DFT results

| Compound | Space group | System | Functional | Result | expt. |
|---|---|---|---|---|---|
| Rh₂MnGe | I4/mmm | - | DFT-PBE | magnetic moment 0.00 μB per atom | Rh2MnGe (L2_1, Fm-3m): saturation moment per atom 1.07 μB |
| CsTiI₃ | P6₃/mmc | - | DFT-r2SCAN | maximum atomic magnetic moment μ_max 1.58 μ_B; magnetisation μ0M 0.00 T | - |
| elpasolite Rb₂NaYF₆ | - | - | r2SCAN0 | magnetic moment 0.00 μB per atom | - |
| Li₅NI₂ | Immm | - | r2SCAN+rVV10 | formation energy -0.94 eV atom⁻¹ | - |
| K₂Fe(CN)₄ | P4/m | - | DFT-r2SCAN | average volume per atom 33.9 A^3/atom | - |
| CaAu2Ge2 | I4/mmm | - | DFT-r2SCAN | average volume per atom 20.4 A^3/atom | volume 20.08 Å³/atom (diffraction) |
| ThPtSn | F-43m | - | r2SCAN+rVV10 | crystal density 11.67 g/cc; energy relative to the most stable decomposition products -90 meV atom⁻¹; cohesive energy per atom 6.47 eV atom⁻¹ | - |
| W₂Re₃Co₃B₄ | Pm | - | DFT-PBE | average volume per atom 10.7 A^3/atom | - |
| UVF₆ | Fm-3m | - | r2SCANh | maximum atomic magnetic moment μ_max 2.24 μ_B; magnetisation μ0M 0.38 T; energy of the lowest non-ferromagnetic order relative to the ferromagnetic state 2 meV per magnetic atom | - |
| CoF3 | C2/c | - | r2SCAN+U | E_AFM − EFM at the same geometry -139.9 meV per magnetic atom; shift in FM stabilisation energy relative to antiparallel order for each 1% of volume expansion -2.91 meV per magnetic atom; relative volume excess of the ferromagnetic state over the antiparallel spin state -3.17 %; ferromagnetic moment size normalised to that in the antiparallel configuration 1.02 | - |
| CsAu2TaSe4 | P2 | - | DFT-r2SCAN | formation energy -0.74 eV atom⁻¹ | - |
| Ni₃SnBiS₂ | R-3m | - | DFT-r2SCAN | formation energy -0.34 eV atom⁻¹ | - |
| Fr₂LiCeF₆ | Fm-3m | - | r2SCAN+U | average volume per atom 18.6 A^3/atom | - |
| manganochromite (manganese chromite) | - | - | r2SCAN+rVV10 | magnetic moment 0.14 μB per atom | saturation moment per atom 0.171 μB (spinel) |
| BaAg2Si2 | I4/mmm | - | DFT-r2SCAN | average volume per atom 21.8 A^3/atom | - |
| ZrCuAl | Imma | - | DFT-PBEsol | magnetic moment 0.20 μB per atom | - |
| VOF2 | Cc | - | r2SCAN+U+rVV10 | crystal density 3.66 g/cc; energy relative to the most stable decomposition products 18 meV atom⁻¹ | VOF2 (phase not stated): density 3.396 g/cm³ (293 K, pycnometry) |
| LaVO₃(TeO₃) | P2₁ | spin polarization neglected | r2SCAN+rVV10 | incompressibility 63 GPa | - |
| gallium monoxide | C2/m | - | DFT-r2SCAN | formation energy -1.62 eV atom⁻¹ | - |
| Nb₃Mn₈Zn₂Al₃ | I4/mmm | - | DFT-r2SCAN | energy of the lowest non-ferromagnetic order relative to the ferromagnetic state 105 meV per magnetic atom | - |
| Mg₂MnO₃ | P-3m1 | - | r2SCAN+U | formation energy -2.67 eV atom⁻¹ | - |
| ScOs₂O₆ | P2₁/c | - | DFT-r2SCAN | formation energy -1.85 eV atom⁻¹ | - |
| ScMoF6 | P-6 | - | DFT-r2SCAN | formation energy -3.32 eV atom⁻¹ | - |
| Cu3VTe2Se2 | Cmm2 | - | DFT-r2SCAN | formation energy -0.44 eV atom⁻¹ | - |